{"compound": "paratellurite (tellurium dioxide)", "system": "+1.2% uniaxial strain along [100]", "method": "MACE-MPA-0 (machine-learned potential)", "cell volume per atom [Å^3/atom]": 16.2, "measured": "unstrained TeO2 (P41212): volume 14.66 Å³/atom (diffraction)"}
{"compound": "SrAgSCl", "space_group": "P4/nmm", "method": "PET-MAD-S 1.6 (machine-learned potential)", "cell volume per atom [Å^3/atom]": 23.1}
{"compound": "Zr2Pd2AlSb", "space_group": "I-42d, tetragonal", "method": "r2SCAN+rVV10", "cell volume per atom [Å^3/atom]": 20.5}
{"compound": "MoIr", "space_group": "P4/mmm, tetragonal", "method": "optB88-vdW", "cell volume per atom [Å^3/atom]": 15.0, "measured": "MoIr (Pmma): volume 14.64 Å³/atom (diffraction)"}
{"compound": "Be2Mg2Se3Te", "space_group": "R3m, rhombohedral", "system": "+2% uniaxial strain along [1-100]", "method": "LDA", "cell volume per atom [Å^3/atom]": 22.4}
{"compound": "Y2HfP3", "space_group": "I4/mmm, tetragonal", "method": "rMS-RPBEl", "cell volume per atom [Å^3/atom]": 21.0}
{"compound": "Lu2TeH4", "space_group": "R-3m, rhombohedral", "method": "HSE", "cell volume per atom [Å^3/atom]": 12.9}
{"compound": "Zr2TaC2N", "space_group": "I4/mmm, tetragonal", "method": "MACE-MPA-0 (machine-learned potential)", "cell volume per atom [Å^3/atom]": 12.2}